orthorhombic Cu4PbCaO6 (space group Pmm2, #25), 1/1 SL | DFT (r2SCAN) | mean distance from Pb to its 6 nearest neighbours: 2.586 Å
D022 Al3Nb | hybrid DFT (HSE06) (remark: doubtful: it includes the strain energy of another functional's geometry) | formation energy: -0.53 eV per atom
2H-AlAgO2 | DFT (LDA) (remark: doubtful: it includes the strain energy of another functional's geometry) | formation energy: -2.25 eV per atom
Sr2Cu2AlGaN2 (space group P4mm), 1 + 1 superlattice | PET-MAD-S 1.6 (machine-learned potential) | volume: 17.2 Å³ per atom
hexagonal SnIn (space group P-6m2, #187), 3/3 SL | DFT-PBEsol | volume: 26.0 Å³ per atom
hexagonal MoCrP2 (space group P-6m2, #187), 2/2 SL | MACE-MPA-0 (machine-learned potential) | shear modulus (Hill average): 123.5 GPa | Young's modulus (Hill average): 306.6 GPa | Poisson's ratio (Hill average): 0.241 | longitudinal speed of sound in a polycrystal: 7.478 km/s | transverse speed of sound in a polycrystal: 4.366 km/s | elastic Debye temperature: 606.2 K
triclinic V2Co2Se3S3 (space group P-1, #2), 2/2 SL | hybrid DFT (HSE06) (remark: doubtful: it includes the strain energy of another functional's geometry) | formation energy: -0.70 eV per atom
hexagonal NbC (space group P-6m2, #187) | DFT (r2SCAN) | volume: 11.6 Å³ per atom [observed: NbC (Fm-3m): volume 11.16 Å³/atom (diffraction)]